First-principles data

Formula	Space group	Method	Remark	Average volume per atom [Å^3/atom]	observed
WTiSi4	P-1	PBE	-	14	-
Ag₂CuSn	No. 11	MACE-MPA-0 (machine-learned potential)	-	18	-
ordered Sb₂S₁.₅Te₁.₅	No. 12	PET-OMat-S (machine-learned potential)	doubtful: it relaxed to a cell whose proportions differ from the given one's by over 8%	32	-
InAlGa₄As₆	No. 156	GFN1-xTB (tight binding)	-	24	-
ordered PbMo₀.₅W₀.₅O₄	No. 82	PBEsol	-	15	-
diaboleite (H₄Pb₂CuO₄Cl₂)	-	SevenNet-0 (machine-learned potential)	-	15	volume = 14.63 Å³/atom (diffraction)
diamond-cubic Ge	Fd-3m	PBE	-	24	volume = 22.64 Å³/atom (298 K, diffraction)
MoGeSi	I4mm	PET-OMat-S (machine-learned potential)	-	14	-
zinc selenide	-	rev-vdW-DF2	-	24	volume = 22.55 Å³/atom (diffraction)
GdCuAl₃	No. 107	SevenNet-l3i5 (machine-learned potential)	-	18	-
rutile VO2	P42/mnm	PBEsol	-	10	volume = 9.77 Å³/atom (diffraction)
MnW₃	No. 225	SevenNet-0 (machine-learned potential)	-	15	-